Simulation summary

Sb₂Si₃S₉ in P6₃/m, no. 176, -1% biaxial strain in the (0001) plane by r2SCAN+D3(BJ) → effective mass of electrons 0.73 m₀
W₂MoVTe₈ in P3m1, no. 156, +0.75% biaxial strain in the (0001) plane by r2SCAN+rVV10 → average volume per atom 26.2 Å³/atom
Sn₃Cl₄Br₂ in P-3m1, no. 164 by SCAN+rVV10 → theoretical bandgap 2.33 eV
Rb2SiH6 in Fm-3m by PBEsol → hole effective mass (harmonic mean over directions) 1.270 m₀
CoPtFe₆ in P-6m2, no. 187 by r2SCAN (remark: not the ground state) → a 5.121 Å, unit-cell parameter c 4.424 Å, mass density 9.735 g/cm3, average nearest-neighbor distance 2.537 Å
Sc2GeCl2 in R-3m, on the lattice of Y2GeCl2 by r2SCAN → theoretical bandgap 0.59 eV
CdN₆ in P2₁/c, no. 14 by rev-vdW-DF2 → effective mass of electrons 3.88 m₀
B11 TiAu by PBEsol+DMFT → largest long-lived d-shell local moment in the paramagnetic state 0.136 μ_B, max. instantaneous d moment 1.659 μ_B, ratio of the quasiparticle effective mass to the band mass 1.155
Ir₆NiRu in Cmmm, no. 65 by r2SCAN (remark: doubtful: the average over energy may be far from the value at the Fermi level itself, and can even change the other way) → density of electronic states g(E) within roughly 0.2 eV on either side of the Fermi level 1.084 states/eV per atom
Pd3Al in Fm-3m by PBEsol → formation energy per atom -0.58 eV atom⁻¹
Sb₅Te₂ in I4/mmm, no. 139 by r2SCAN+D3(BJ) → mass density 6.620 g/cm3, average nearest-neighbor distance 3.026 Å, a 3.906 Å, unit-cell parameter c 28.40 Å, d_avg (Sb site to first-shell neighbours) 3.611 Å
LaNiSn2 in Cmcm by r2SCAN → a 4.530 Å, b 18.30 Å, unit-cell parameter c 4.548 Å, mass density 7.663 g/cm3, average nearest-neighbor distance 2.738 Å, shortest Ni–neighbor distance in the first coordination shell 2.481 Å
ScCoGa₅ in P4/mmm, no. 123 by HISS → average volume per atom 15.5 Å³/atom
SrCaV₂O₇ in C2, no. 5 by HSE06+BSE → binding energy of the lowest zero-momentum exciton 2.238 eV, excitation energy of the lowest-lying bright excitonic state 3.472 eV, refractive index n at 589 nm with electron-hole interaction 1.957
CsKI₂O₆ in Pm, no. 6, +1.5% biaxial strain in the (001) plane, other dimensions held by vdW-DF-cx → effective mass of electrons 0.65 m₀
Mn₃Ge in Pm-3n, no. 223, on the lattice of Mo3Ge by LDA (VWN) → theoretical bandgap 0.00 eV; vs experiment: unstrained Mn3Ge (phase not stated): band gap 0 eV (a metal, no gap)
PtPd₇ in Cmmm, no. 65, +3% uniaxial strain along [001], other dimensions held by EAM (force field) → total energy per atom referenced to zero strain 9.011 meV/atom, axial stress under uniaxial loading (tensile positive) 6.222 GPa
Ti₃MoSi₄C₈ in R3m, no. 160 by PET-OMat-S (machine-learned potential) → average volume per atom 11.8 Å³/atom
LiCrS2 in C2/m, at 6 GPa by PBEsol → maximum distance from Li to its first-shell neighbors 2.481 Å, relative volume change -7.272 %
FeRh2Al in P4/mmm by PBEsol → MAE density (easy axis if positive) 0.119 MJ/m³, μ_orb of the most magnetic element 0.047 μ_B, ν (Hill average) 0.309, polycrystalline P-wave velocity 6.132 km/s, transverse acoustic velocity v_T in polycrystalline form 3.227 km/s, Debye temperature from elastic constants 456.4 K
Ba₂Ca₂ZnCu in Pm, no. 6, on the lattice of Ba2Ca2ZnCd by HSE06 → theoretical bandgap 0.00 eV
Ga₅AlP₂Sb₄ in C2, no. 5 by r2SCAN → shortest P–neighbor distance in the first coordination shell 2.392 Å, maximum distance from P to its first-shell neighbors 2.410 Å
Ti₂InGe in P4/mmm, no. 123 by r2SCAN → density of electronic states g(E) within roughly 0.2 eV on either side of the Fermi level 0.463 states/eV per atom, mean Fermi velocity ⟨v_F⟩ 4.077 10⁵ m/s
SrHOCl in P6₃mc, no. 186 by SevenNet-l3i5 (machine-learned potential) → formation energy per atom -2.15 eV atom⁻¹
Cr7Ir in P4/mmm by PBEsol (remark: doubtful) → lowest Γ-point phonon frequency excluding acoustic modes (imaginary reported as negative) 136.7 cm^-1
NbFe2Al in P4/mmm by PBEsol (remark: without LO-TO splitting) → maximum zone-center phonon frequency (no LO-TO splitting) 395 cm^-1
Hf₄CAs in I4₁md, no. 109 by SevenNet-0 (machine-learned potential) (remark: without LO-TO splitting) → maximum zone-center phonon frequency (no LO-TO splitting) 581 cm^-1
FeSO₄ in C2/c, no. 15 by HSE06 → net spin moment 0.67 μ_B/atom
CoAs2O6 in P-31m by r2SCAN → elastic constant C44 60.32 GPa, largest atomic spin magnetic moment 2.736 μ_B, ν (Hill average) 0.288, polycrystalline P-wave velocity 7.109 km/s, transverse acoustic velocity v_T in polycrystalline form 3.881 km/s, Debye temperature from elastic constants 600.5 K; vs experiment: ordered moment 2.66 μB (for Co, low-temperature neutron powder diffraction)
Hf₃B₂ in P4/mbm, no. 127 by LDA → theoretical bandgap 0.00 eV
InB2N3 in P63/m, at 1 GPa by rVV10 → effective mass of electrons 0.30 m₀
In₃Al₂As₂Sb₃ in Cm, no. 8, +2% biaxial strain in the (001) plane by HSE06 → a 14.84 Å, b 4.473 Å, unit-cell parameter c 10.74 Å, mass density 4.966 g/cm3, average nearest-neighbor distance 2.628 Å, shortest As–neighbor distance in the first coordination shell 2.509 Å